First-principles data

zinc telluride, (110) face, slab thickness = 15.3 Å
functional: HSE06@PBE
E_vac − E_VBM: 5.66 eV
measured: ionisation energy = 5.76 eV ((110) face)

BVS4 in I-4, (100) face, slab thickness = 5.0 Å
functional: PBEsol
E_vac − E_VBM: 5.88 eV

gallium phosphide, (110) face, slab thickness = 5.8 Å
functional: MS2
E_vac − E_VBM: 5.67 eV
measured: ionisation energy = 6.01 eV ((110) face)

CdZn3S4 in P3m1, (11-20) face, slab thickness = 9.8 Å
functional: PBE
E_vac − E_VBM: 6.12 eV

orthorhombic germanium monosulfide, 2D slab, 1 layer thick
functional: PBE0@PBE
E_vac − E_VBM: 5.64 eV
measured: GeS (orthorhombic (GeS-type, Pnma)): ionisation energy = 5.7 eV (photoemission)

SnSi2Ge3 in Imm2, (010) face, H-capped slab of thickness 18.2 Å
functional: PBEsol
E_vac − E_VBM: 4.14 eV

monoclinic GaAlO3, (100) face, slab thickness = 17.7 Å
functional: HSE06@PBE
E_vac − E_VBM: 8.20 eV

WMoSeTe3 in P2_1/m, 2D slab, number of layers: 2
functional: rev-vdW-DF2
E_vac − E_VBM: 5.16 eV

monoclinic InGaO3 in C2/m, (100) face, slab thickness = 12.7 Å
functional: LDA
E_vac − E_VBM: 6.99 eV

tungsten sulfoselenide in C2/m, 2D slab, 1 layer thick
functional: HSE06@PBE
E_vac − E_VBM: 5.55 eV

In2GaAs2Sb in P3m1, (11-20) face, slab thickness = 8.8 Å
functional: PBE
E_vac − E_VBM: 4.81 eV

Ga3AsSb2 in Imm2, (010) surface, 19.3 Å film
functional: PBE
E_vac − E_VBM: 4.56 eV

chalcopyrite cadmium tin arsenide, (110) face, slab thickness = 4.3 Å
functional: HSE06+D3(BJ)
E_vac − E_VBM: 5.66 eV

Hf3Se5S in P31m, sheet, 2 layers
functional: rev-vdW-DF2
E_vac − E_VBM: 5.83 eV

WTe2, sheet, under +2% of biaxial strain in its plane
functional: MS2
E_vac − E_VBM: 4.92 eV

LiPS3 in C2/m, (110) face, slab thickness = 5.6 Å
functional: vdW-DF2
E_vac − E_VBM: 6.42 eV

Ge2Si3 in C2/m, (001) face, H-capped slab of thickness 10.6 Å
functional: AM05
E_vac − E_VBM: 4.73 eV

GeSb2Se2Te2, bismuth dopant on a tellurium site (3-fold site) in a sheet, substitution level 1/8
functional: HSE06
remark: doubtful
E_vac − E_VBM: 4.83 eV

Pb4SeS3, 2D slab
functional: LDA
remark: doubtful
E_vac − E_VBM: 6.90 eV

chromium sulfide bromide, 2D slab
functional: PBEsol
E_vac − E_VBM: 5.69 eV

K5Cl4Br in R-3m, (11-20) face, slab thickness = 9.1 Å
functional: PBEsol
E_vac − E_VBM: 5.63 eV

germanium dioxide, (001) surface slab, ~11 Å thick
functional: PBE
E_vac − E_VBM: 8.10 eV

InAlO3 in Cc, (010) face, slab thickness = 12.1 Å
functional: HSE06
E_vac − E_VBM: 7.70 eV

platinum dioxide in P6_3mc, 2D slab, 1 layer thick
functional: HSE06@PBE
E_vac − E_VBM: 8.16 eV